First-principles data

Formula & Symmetry & System & Method & Remark & Result & experiment \\
\hline
antiperovskite InSc$_3$N & - & - & DFT-r2SCAN & - & volume 17.8 Å³/atom & volume 17.60 Å³/atom (diffraction) \\
ordered GaSe$_{0.75}$S$_{0.25}$ & P3m1 & (0001) plane strained biaxially by -4.5%, remaining dimensions unchanged & r2SCAN+rVV10 & - & electron effective mass 0.47 m_e & - \\
Heusler TiCo2Sn & Fm-3m & - & LDA (VWN) & doubtful: the smearing may have much effect on the result & density of states within about 0.2 eV of the Fermi level 0.848 states/eV per atom; mean Fermi velocity 1.935 10⁵ m/s; spin polarisation near the Fermi level -14.64 %; largest spin moment on one atom 0.821 μB & ordered moment 1.03 μB (for Co, Moment per Co) \\
ordered AlAs$_{0.25}$P$_{0.75}$ & P-43m & - & DFT-PBE & - & density 2.663 g/cm³; mean distance to the nearest neighbour 2.401 Å; lattice constant a 5.561 Å; mean distance from the Al site to its 4 nearest neighbours 2.408 Å & - \\
GaAgSSe & Cc & - & DFT (LDA) & - & volume 22.2 Å³/atom & - \\
AlGa$_5$Sb$_6$ & P3m1 & - & DFT-HSE06 & - & calculated smallest direct gap 0.929 eV & - \\
BiTlCs$_2$F$_6$ & Fm-3m & - & AM05 & - & calculated smallest direct gap 3.007 eV & - \\
ordered In$_{0.75}$Ga$_{0.25}$N & Pm & ε$_{biax}$ = -1.5% in the (001) plane & CHGNet 0.3.0+D3(BJ) (machine-learned potential) & - & volume 14.3 Å³/atom & - \\
SnPb$_2$Se$_3$ & I4/mmm & pressurized to 4 GPa & DFT-PBE & - & volume 27.1 Å³/atom & - \\
Bi$_2$SbCl & R-3m & - & PET-OMat-S (machine-learned potential) & - & elastic constant C11 86.81 GPa; elastic constant C12 60.53 GPa; elastic constant C13 27.97 GPa; elastic constant C33 52.93 GPa; elastic constant C44 12.13 GPa & - \\
Cu$_2$Ag$_3$Co & P4mm & - & SCAN & - & magnetic moment 0.30 μB/atom & - \\
SnTiSr$_2$O$_6$ & P4/mmm & - & DFT-PBE & - & calculated band gap 2.62 eV & - \\
B2 RbCl & - & ε$_{biax}$ = -0.5% in the (110) plane & DFT-PBEsol & without LO-TO splitting & highest zone-center phonon 107 cm-1 & RbCl (Fm-3m): highest zone-centre phonon 118 cm⁻¹ (film, far-infrared transmission) \\
ZrAl$_2$BaO$_6$ & P4/mmm & - & DFT-PBEsol & - & formation energy -2.97 eV/atom & - \\
FeBiO$_3$ & P4mm & - & PBE+U & - & magnetic moment 0.00 μB/atom & FeBiO3 (perovskite): saturation moment per atom 0.01 μB (in a saturating field, 5 K, weak ferromagnetism of canted antiferromagnet, epitaxial film, SQUID magnetometry) \\
AuYCs$_2$Cl$_6$ & Fm-3m & - & DFT-PBE & - & formation energy -1.77 eV/atom & - \\